At the DFT (r2SCAN) level, Li4Tb3Sn4(011) surface (space group #71) shows an adsorption energy of whole NH3 in r2SCAN of -1.10 eV.

At the r²SCAN+rVV10 level, Bi2Sn3Se6 (space group #166) shows a volume of 27.9 Å³ per atom.

According to DFT (r2SCAN), Pt5GeP(001) surface (space group #123) (remark: perhaps lowered by a distortion) has a surface energy of 1.05 J/m².

According to r²SCAN+rVV10, Ag4SnSe5 (space group P-1) has a net magnetic moment of 0.00 μB per atom.

According to DFT (r2SCAN), Zr3Cu2Zn(331) surface (space group #227) has a surface energy of 1.83 J/m².

At the DFT (r2SCAN) level, ZrTaSb (space group I4/mmm) shows a surface energy of the lowest termination of the easiest face of 0.69 J/m² and a work function of the lowest termination of the easiest face of 4.21 eV.

At the DFT (r2SCAN) level, F in an interstitial position (F_i) in Pb2ZrTiO6 (space group #99) (remark: with one O atom pushed out of its site) shows a volume that one added F atom takes up of 2.3 Å³.

At the r²SCAN+rVV10 level, BaZnSnS4 (space group Fdd2) shows a net magnetic moment of 0.00 μB per atom.

At the DFT (PBEsol) level, La2Pd4Al3 (space group #64) shows a bulk modulus of 107 GPa.

At the DFT (r2SCAN) level, the (001) surface of Ir4CuB3 (space group Pmmm) shows an adsorption energy of whole H2O in r2SCAN of -0.53 eV.

At the r²SCAN+rVV10 level, the (110) surface of AgInSeS (space group I212121) shows a surface energy of 0.51 J/m².

According to DFT (r2SCAN), KHg (space group #2) has a density of 5.32 g/cm³, an energy above competing phases of -19 meV/atom, a cohesive energy of 0.92 eV/atom and a states at Fermi level of 0.36 per eV per atom. As measured, KHg (P-1) has a density of 5.41 g/cm³ (KHg type, triclinic, X-ray density, calculated from measured cell).

According to DFT (r2SCAN), CaPtAl (space group #62) has a volume of 19.9 Å³ per atom. Experimentally, it has a volume of 19.82 Å³/atom (293 K, diffraction).

At the DFT (r2SCAN) level, Ba24CoSn7O40 (space group #82) shows a density of 5.88 g/cm³, an energy above competing phases of 82 meV/atom and a cohesive energy of 5.17 eV/atom.

According to hybrid DFT (HSE06), Sm3AgSiS7 (space group #173) has a formation energy of -1.69 eV per atom.

At the PET-MAD level, Zr4MoC5 (space group #166) (temperature: 1600) shows a difference between the largest and the smallest expansion along the cell's axes, from 300 K to 1600 K, in dynamics under a universal potential of 0.7 10⁻⁶/K.

According to HSE06, as a correction to r²SCAN+rVV10, the (10-10) surface of Li2TcF6 (space group P-31m) has an ionisation energy by HSE06 of 7.87 eV and an electron affinity by HSE06 at the most stable face of 3.38 eV.

At the DFT (r2SCAN) level, a neutral N vacancy in Gd3B2N4 (space group Immm) shows a change of the net moment by a vacancy of 0.06 μB.

According to hybrid DFT (HSE06), Mg2Si2Sb3P (space group C2) has a volume of 27.4 Å³ per atom.

According to DFT (r2SCAN), calcite-type GaBO3 has a density of 4.98 g/cm³ and a cohesive energy of 5.85 eV/atom.

At the DFT (r2SCAN) level, Zr2Rh6H (space group Fm-3m) shows a formation energy of -0.71 eV per atom.

At the DFT (r2SCAN) level, Pt2Au13 (space group #2) shows a net magnetic moment of 0.00 μB per atom.

At the an optimally tuned hybrid with spin-orbit coupling level, AgZn2InTe4 (space group #82) shows a calculated band gap of 1.35 eV.

At the r²SCAN+rVV10 level, a neutral S vacancy (V_S) in arsenopyrite-type OsAsS (S-rich) shows a formation energy of 5.23 eV.

At the DFT (r2SCAN) level, DySnSbO6 (space group #149) shows a volume of 13.1 Å³ per atom.

At the r²SCAN+rVV10 level, 1T-VSe2 shows an exfoliation energy of 22.9 meV/Å².

According to hybrid DFT (HSE06), BaTa2O6 (space group #51) has a formation energy of -3.09 eV per atom.

At the RPBE level, LiMgIn(01-11) surface (space group #156) (slab: large) shows an adsorption energy of Cl by RPBE of -1.97 eV, an adsorption energy of OH by RPBE of -1.54 eV and an adsorption energy of Cl less that of OH by RPBE of -0.435 eV.

According to hybrid DFT (HSE06), Ga2Sn2O7 (space group #15) has a volume of 13.6 Å³ per atom.

According to the study of a defect (r²SCAN+rVV10, against HSE06's band edges), Cu in an interstitial position (Cu_i) in Cd2Sn2SbAs3 (space group #5) has a defect's formation energy in mid-gap, under the growth that favours it of 0.82 eV and an interstitial's formation energy in mid-gap, from its element of 0.82 eV.

At the DFT (r2SCAN) level, TbNiGe2 (space group #71) shows a shear modulus of 66 GPa and a Young's modulus of 165 GPa.

At the DFT (r2SCAN) level, Y2Cu2In(110) surface (space group #127) shows a surface energy of 1.33 J/m².